mBEEF run on B1 ZnO, sodium on the zinc site, site fraction 1/27 finished: largest local magnetic moment (spin contribution) = 0.040 Bohr magnetons
DFT-r2SCAN run on pyrite IrO2, nitrogen on the oxygen site, site fraction 1/16 finished: density of states N(E) averaged over approximately EF ± 0.4 eV = 0.545 states/eV per atom
DFT-HSE06 run on indium gallium aluminum phosphide In4Ga2AlP7 in R3m, no. 160, neutral indium vacancy defect (site 4 of 4), 42-site supercell (remark: doubtful: the moment doesn't fit the electron count, so bands are partly filled on this k-mesh) finished: calculated max. energy gap near EF = 0.407 eV, calculated energy gap between occupied and unoccupied states = 0.000 eV, total magnetization of the cell = 1.5 Bohr magnetons, largest local magnetic moment (spin contribution) = 0.352 Bohr magnetons
vdW-DF3-opt1 run on Ba2SrGaO in P4/mmm finished: atomic volume = 29.4 Å^3/atom
DFT-HSE06 run on ordered Cd0.25Hg0.5Zn0.25S(1 0 0) in I-42m, no. 121, d_slab = 11.5 Å finished: calculated Eg^dir = 1.825 eV
LDA (VWN) run on FeCuSb2Te2 in Pmc21 (remark: not the ground state) finished: net spin moment = 0.41 Bohr magnetons per atom
DFT-r2SCAN run on ordered RhNiAs0.5P0.5 in P4mm, no. 99, neutral arsenic vacancy defect, 24-site supercell (remark: doubtful: the average over energy may be far from the value at the Fermi level itself, and can even change the other way) finished: density of states N(E) averaged over approximately EF ± 0.4 eV = 0.716 states/eV per atom
TPSSh run on wurtzite InN in P6_3mc, no. 186, silver on the indium site, site fraction 1/18 (remark: doubtful: the moment doesn't fit the electron count, so bands are partly filled on this k-mesh) finished: calculated energy gap between occupied and unoccupied states = 0.000 eV, total magnetization of the cell = 2.25 Bohr magnetons, largest local magnetic moment (spin contribution) = 0.390 Bohr magnetons
DFT-r2SCAN run on IrNi5 in Cm, (010) surface, 3.8 Å film (remark: doubtful: the cell isn't fully relaxed) finished: E_surf = 2.44 J/m^2
LAK run on MgSO4(1 1 0) in I4_1/amd, no. 141, d_slab = 11.6 Å finished: electron affinity = 2.45 eV
HISS+SOC run on cadmium chloride CdCl2 in Fdd2, no. 43 finished: CBM effective mass = 0.46 m_0
DFT-r2SCAN run on ScIrGa intermetallic in Pnma, no. 62 finished: unit-cell parameter a = 6.360 Å, lattice constant b = 4.270 Å, unit-cell edge length c = 7.486 Å, volumetric mass density = 10.03 g/cm3, average nearest-neighbour interatomic distance = 2.568 Å, shortest interatomic distance = 2.507 Å
r2SCAN-L run on CaAu4Ag2 intermetallic in I4/mmm, no. 139 finished: density of states N(E) averaged over approximately EF ± 0.2 eV = 0.316 states/eV per atom
DFT-PBEsol run on μ-Ta6Co7 finished: incompressibility = 256 GPa
WC run on ZrNb2Si2C5 in P3m1, no. 156 finished: density of states N(E) averaged over approximately EF ± 0.4 eV = 0.304 states/eV per atom
SevenNet-0 (machine-learned potential) run on gallium aluminum nitride GaAl2N3 in Cc, no. 9 finished: atomic volume = 11.0 Å^3/atom
DFT-r2SCAN run on TiNbCu in P4/nmm finished: atomic volume = 15.5 Å^3/atom
optB88-vdW run on NbFe2 in Fd-3m, neutral Nb vacancy, 24-atom cell, Fe-rich (remark: doubtful: it includes the strain energy of another functional's geometry) finished: E_form = 2.33 eV
DFT-HSE06 run on Ag2SeO3 in P2_1/c, no. 14, phosphorus on the oxygen site (site 3 of 3), 4.17% P doping finished: calculated max. energy gap near EF = 1.877 eV, calculated energy gap between occupied and unoccupied states = 0.789 eV, total magnetization of the cell = 1 Bohr magnetons, largest local magnetic moment (spin contribution) = 0.168 Bohr magnetons; vs measured: undoped Ag2SeO3 (P21/c): band gap 3.72 eV (powder, diffuse reflectance)
DFT-PBEsol run on gold silver germanide Au6Ag5Ge in Immm, no. 71 finished: density of states N(E) averaged over approximately EF ± 0.4 eV = 0.310 states/eV per atom
DFT-r2SCAN run on TaNiGa intermetallic, (110) surface slab, ≈12 Å thick, Ga → In substitution at the outermost Ga sites finished: density of states N(E) averaged over approximately EF ± 0.2 eV = 0.582 states/eV per atom
DFT-HSE06 run on iron gallium sulfide Fe2Ga2S5 in P-3m1, no. 164 (remark: not the ground state) finished: calculated E_gap = 1.57 eV
DFT-HSE06 run on ordered PdSi0.5Ge0.5Se3 in Cm, no. 8 finished: optical transition energy (median) = 4.843 eV
DFT-PBEsol run on palladium silicide Pd2Si in P31m, no. 157, calcium on the palladium site (4-fold site), site fraction 1/18 finished: ΔE_sub = 1.90 eV
DFT-r2SCAN run on Rh5Zn intermetallic, (101) surface slab, ~10 Å slab cut parallel to {331} of the cubic parent structure, with Co occupying the outermost Rh sites finished: calculated E_gap = 0.00 eV
optB88-vdW run on HfNiGa intermetallic in P-62m, no. 189, (10-10) surface, d_slab = 17.6 Å finished: electron work function = 4.22 eV
GAM run on Al2CO(1 1 0) in I-42d, no. 122, d_slab = 6.2 Å finished: E_surf = 1.40 J/m^2
DFT-HSE06 run on ordered CuIn0.5Al0.5O2 in Pmma, no. 51, neutral aluminum vacancy defect, supercell size: 32 atoms, reference: pure elements (remark: doubtful: it includes the strain energy of another functional's geometry) finished: E_form = 10.88 eV
DFT-PBEsol run on CaNiAgGe in P4/nmm, (100) surface, 9.8 Å film finished: E_surf = 0.83 J/m^2
DFT-r2SCAN run on LaAu4AgGa2 in R-3m, (11-20) surface, 11.1 Å film finished: E_surf = 0.87 J/m^2
DFT-HSE06 run on Ta3In intermetallic, (110) surface slab, ≈7 Å thick, In → Mg substitution at the outermost In sites finished: calculated E_gap = 0.00 eV
rev-vdW-DF2 run on Tl4ZrSe4 in C2/m, sheet, 2 layers finished: electron affinity = 3.55 eV